Crystal & Space group & Case & experimental value & Functional & Remark & Calculated lowest direct bandgap [eV] \\
\hline
MoTe2 & - & sheet & - & DFT-PBE & - & 1.081 \\
HfZrSn2O8 & P422 & - & - & DFT-PBEsol & - & 2.929 \\
ordered In$_{0.5}$Ga$_{0.5}$Te & #23 & -3% biaxial strain in the (001) plane & - & HSEsol & - & 0.323 \\
ordered Hf$_{0.5}$Zr$_{0.5}$GeO$_4$ & #82 & on the lattice of HfZrSi2O8 & - & PBEsol+U & - & 4.391 \\
YScAlN$_3$ & #156 & +1.2% uniaxial strain along [1-100] & - & DFT-HSE06 & - & 2.521 \\
ScBa$_2$TaO$_6$ & #25 & - & ScBa2TaO6 (Fm-3m): band gap 4.66 eV (powder, diffuse reflectance) & DFT-HSE06 & - & 2.615 \\
ordered Ga$_{0.5}$Al$_{0.5}$N & #31 & - & - & GW (G₀W₀@PBE) & - & 4.370 \\
LaScO3 & P-3m1 & - & LaScO3 (Pnma): band gap 6.0 eV (onset of optical conductivity) & DFT-HSE06 & - & 4.623 \\
SnSSe & - & two-dimensional structure & - & HSE06@PBE & - & 1.686 \\
Li4InVO6 & Cm & - & - & PBE0 & - & 4.851 \\
HfGeO$_4$ & #115 & at 8 GPa & - & PBE0@PBE & - & 3.336 \\
half-Heusler HfNiSn & #216 & -3% uniaxial strain along [111] & - & GW (G₀W₀@PBEsol) & - & 1.631 \\
LuOI & #129 & - & - & GW (G₀W₀@PBE) & doubtful & 4.786 \\
InAl$_5$P$_2$As$_4$ & #25 & +2.4% biaxial strain in the (010) plane, other dimensions held & - & HSE06@PBE & - & 2.044 \\
ZnSnO2 & P4/nmm & - & - & DFT (LDA) & - & 1.465 \\
B2 RbCl & - & +2.4% biaxial strain in the (110) plane & unstrained RbCl (Fm-3m): band gap 8.3 eV & HSE06@PBE & - & 6.341 \\